{"compound": "Fe2Mn", "space_group": "P-3m1", "method": "LDA (VWN)", "remark": "not the ground state", "density of states within about 0.2 eV of the Fermi level [states/eV per atom]": 1.637, "mean Fermi velocity [10⁵ m/s]": 2.937, "largest spin moment on one atom [μB]": 0.000}
{"compound": "HfZrNb2O8", "space_group": "Pmm2", "method": "DFT (LDA)", "remark": "doubtful: it includes the strain energy of another functional's geometry", "formation energy [eV/atom]": -3.39}
{"compound": "ordered AlP₀.₇₅As₀.₂₅", "space_group": "No. 38", "method": "DFT-PBEsol", "calculated band gap [eV]": 1.21}
{"compound": "AgCu5Pb2", "space_group": "Amm2", "method": "SevenNet-l3i5 (machine-learned potential)", "volume [Å³/atom]": 16.9}
{"compound": "LiAsO₃", "space_group": "No. 160", "method": "PBE+D3(BJ)", "remark": "without LO-TO splitting", "highest zone-center phonon [cm-1]": 910}
{"compound": "SnReS3Se", "space_group": "P3m1", "method": "LAK", "remark": "doubtful: it includes the strain energy of another functional's geometry", "formation energy [eV/atom]": -0.16}
{"compound": "1T-SnSe₂", "space_group": "No. 164", "system": "+1.5% [11̄00] uniaxial strain, lateral dimensions fixed", "method": "DFT (LDA)", "lowest optical phonon at the zone centre (negative if imaginary) [cm⁻¹]": 127.8}
{"compound": "β-BiI", "space_group": "No. 12", "system": "ε_biax = +0.5% in the (100) plane", "observed": "unstrained BiI (C2/m): volume 39.78 Å³/atom (diffraction)", "method": "optB88-vdW", "volume [Å³/atom]": 41.6}
{"compound": "cubic SrSnO₃", "system": "under 5 GPa", "method": "DFT-r2SCAN", "remark": "doubtful", "hole mass (harmonic mean over directions) [m_e]": 1.009}
{"compound": "Ta4NiAl11", "space_group": "C222", "system": "-2% biaxial strain in the (001) plane", "method": "DFT (LDA)", "lattice constant a [Å]": 5.215, "lattice constant b [Å]": 8.314, "lattice constant c [Å]": 10.73, "density [g/cm³]": 7.702, "mean distance to the nearest neighbour [Å]": 2.604, "shortest distance from Al to its first shell of neighbours [Å]": 2.585}
{"compound": "ordered Ge₀.₂₅Si₀.₇₅", "space_group": "No. 156", "method": "DFT-PBEsol", "volume [Å³/atom]": 20.6}
{"compound": "Y₂MnFeO₆", "space_group": "No. 14", "method": "PBE+U", "largest spin moment on one atom [μB]": 4.240}
{"compound": "W4Mo3N7", "space_group": "P-6m2", "system": "-2.4% biaxial strain in the (11-20) plane", "method": "DFT-r2SCAN", "strain normal to the (11-20) plane [%]": 1.777}
{"compound": "HfZrTiSiO8", "space_group": "I-4m2", "system": "+1% biaxial strain in the (110) plane", "method": "MACE-MPA-0 (machine-learned potential)", "energy relative to the unstrained cell [meV/atom]": 2.039, "mean in-plane stress, positive in tension [GPa]": 2.736}
{"compound": "TiSn2S5Se", "space_group": "P3m1", "system": "+1.5% uniaxial strain along [0001]", "method": "PBE+D3(BJ)", "energy relative to the unstrained cell [meV/atom]": 0.188, "uniaxial stress, positive in tension [GPa]": 0.455}
{"compound": "Cd₃SeTe₂", "space_group": "No. 164", "system": "under 3 GPa", "method": "WC", "remark": "doubtful", "density of states within about 0.2 eV of the Fermi level [states/eV per atom]": 0.332}